At the r2SCAN+rVV10, harmonic level, lead(II) fluoride (PbF$_2$) in No. 189 shows a lowest Γ-point optical phonon frequency (r2SCAN, negative if imaginary) of -42 cm-1, a r2SCAN frequency of the highest-lying Γ phonon before the LO-TO correction of 374 cm-1, a r2SCAN minimum phonon frequency ω$_{min}$ over cell-doubling modes (< 0 if imaginary) of -111 cm-1, a largest imaginary phonon frequency (r2SCAN, given as negative, 0 if none) of -111 cm-1 and a maximum phonon energy ħω_max (r²SCAN) of 375 cm-1. Experiment gives PbF2 (Fm-3m) a highest zone-centre phonon of 257 cm⁻¹ (300 K, Raman scattering).
According to r2SCAN, harmonic, Cs4BSe2I3 in P4/mmm has a lowest Γ-point optical phonon frequency (r2SCAN, negative if imaginary) of 9 cm-1, a r2SCAN frequency of the highest-lying Γ phonon before the LO-TO correction of 1196 cm-1, a r2SCAN minimum phonon frequency ω$_{min}$ over cell-doubling modes (< 0 if imaginary) of -3 cm-1 and a maximum phonon energy ħω_max (r²SCAN) of 1207 cm-1.